{"formula": "Cs7Au4At", "sg": "Cm", "xc": "r²SCAN", "average volume per atom [Å^3/atom]": 54}
{"formula": "LiGe2VO6", "sg": "P2_1/c", "lab value": "volume 11.04 Å³/atom (diffraction)", "xc": "r2SCAN+U", "average volume per atom [Å^3/atom]": 11}
{"formula": "Ba2Sc2O5", "sg": "Pnma", "xc": "r²SCAN", "average volume per atom [Å^3/atom]": 16}
{"formula": "HfPt6Ag", "sg": "P4/mmm", "xc": "r²SCAN", "average volume per atom [Å^3/atom]": 16}
{"formula": "CsCdScF6", "sg": "Imma", "xc": "r²SCAN", "average volume per atom [Å^3/atom]": 19}
{"formula": "La2MgRh2", "sg": "P4/mbm", "xc": "r²SCAN", "average volume per atom [Å^3/atom]": 24}
{"formula": "ScIn4Cl7", "sg": "C2/m", "xc": "r2SCAN+rVV10", "average volume per atom [Å^3/atom]": 29}
{"formula": "InSnVCl6", "sg": "P312", "xc": "r2SCAN+U+rVV10", "average volume per atom [Å^3/atom]": 29}
{"formula": "Zr3As2P", "sg": "P-3m1", "xc": "r²SCAN", "average volume per atom [Å^3/atom]": 20}
{"formula": "SrCuNi2F8", "sg": "Cmmm", "xc": "r2SCAN+U", "average volume per atom [Å^3/atom]": 13}
{"formula": "TaNb2Ir3", "sg": "P4/mmm", "xc": "r²SCAN", "average volume per atom [Å^3/atom]": 16}
{"formula": "C11H9Cl2N3O4", "sg": "P-1", "xc": "r2SCAN+rVV10", "average volume per atom [Å^3/atom]": 11}